DFT results

VBSeS3 [No. 12] by r2SCAN+rVV10 => volumetric mass density 3.72 g/cm^3, formation energy with respect to competing phases 76 meV atom⁻¹, E_coh 4.51 eV/atom, density of states at the Fermi level 0.24 per eV per atom
Ta3Te5 [C2/m] by r2SCAN meta-GGA => atomic volume 27.7 Å³/atom
Ti2MoMn [No. 225] by r2SCAN meta-GGA => net magnetization 0.00 μB/atom
Cu5I2O12 [No. 12] by r2SCAN+U => compression modulus 51 GPa
MgAl2Se4 [No. 164], gap: HSE06, wavelength: 589, thickness: 500 by an independent-particle absorption spectrum (r2SCAN+rVV10, shifted to HSE06's gap) => calculated offset of the absorption edge above Eg 1.20 eV, index of refraction n for 589 nm light 2.48, birefringence value (Δn) at λ = 589 nm 0.079
CaS [No. 129], non-spin-polarized by r2SCAN meta-GGA => volumetric mass density 0.58 g/cm^3, E_coh 4.47 eV/atom; vs measured: CaS (oldhamite, Fm-3m): density 2.59 g/cm³ (calculated from X-ray cell); CaS (rock-salt, Fm-3m): cohesive energy 4.85 eV per atom
low quartz (SiO2) by r2SCAN+U => atomic volume 12.7 Å³/atom; vs measured: volume 12.57 Å³/atom (diffraction)
CaMg4Te5 [P63/mmc] by r2SCAN+rVV10 => volumetric mass density 4.74 g/cm^3, formation energy with respect to competing phases 32 meV atom⁻¹, E_coh 3.38 eV/atom
Cu2RuTe3 [Cm] by r2SCAN+rVV10 => volumetric mass density 8.24 g/cm^3, formation energy with respect to competing phases 48 meV atom⁻¹, E_coh 3.94 eV/atom, density of states at the Fermi level 0.21 per eV per atom
MnPd7 [No. 225] by r2SCAN meta-GGA => net magnetization 0.80 μB/atom
InGe2Sb [No. 122], (001) surface plane by r2SCAN+rVV10 => γ_surf 0.69 J/m²
HfSbPS6 [P-1] by r2SCAN+rVV10 => volumetric mass density 4.05 g/cm^3, formation energy with respect to competing phases 49 meV atom⁻¹, E_coh 4.26 eV/atom
Ca2LuS3 [No. 164], (10-12) surface plane by r2SCAN meta-GGA => workfunction 1.99 eV
Li3TiN2 [No. 206], double counting: following, bands: r2scan, kelvin: 600 by r2SCAN+DMFT at 600 K, paramagnetic => Eg (DMFT, paramagnetic) 0.0 eV, m*/m_DFT from DMFT 1.20, γ_DMFT per f.u. 5.3 mJ/(mol K²), largest long-lived local moment along one axis in paramagnetic DMFT 0.10 Bohr magnetons, maximum DMFT instantaneous local moment √⟨m_z²⟩ 1.42 Bohr magnetons
Sc3VC4 [No. 71] by r2SCAN meta-GGA => atomic volume 11.7 Å³/atom
V4MnNiIrSn [No. 123], non-spin-polarized by r2SCAN meta-GGA => volumetric mass density 9.49 g/cm^3, E_coh 4.72 eV/atom, density of states at the Fermi level 1.237 per eV per atom
YWN3 [No. 67] by r2SCAN meta-GGA => formation energy -0.96 eV/atom
Hf4PtSi5 [No. 12] by r2SCAN meta-GGA => volumetric mass density 10.70 g/cm^3, formation energy with respect to competing phases 134 meV atom⁻¹, E_coh 6.18 eV/atom, density of states at the Fermi level 0.24 per eV per atom
GaRuO4 [P-421m] by r2SCAN meta-GGA => atomic volume 10.3 Å³/atom
Ca3FeO5 [No. 194] by r2SCAN meta-GGA => volumetric mass density 3.68 g/cm^3, formation energy with respect to competing phases 55 meV atom⁻¹, E_coh 5.44 eV/atom
PbGe2O6 [P21212] by r2SCAN meta-GGA => atomic volume 10.6 Å³/atom
WNi4 [I4/m], (110) surface, no spin by r2SCAN meta-GGA => γ_surf 2.91 J/m²
Fe5CoGeP2 [No. 6] by r2SCAN meta-GGA => formation energy -0.22 eV/atom
TaMo2O6 [No. 102] by r2SCAN+U => net magnetization 0.00 μB/atom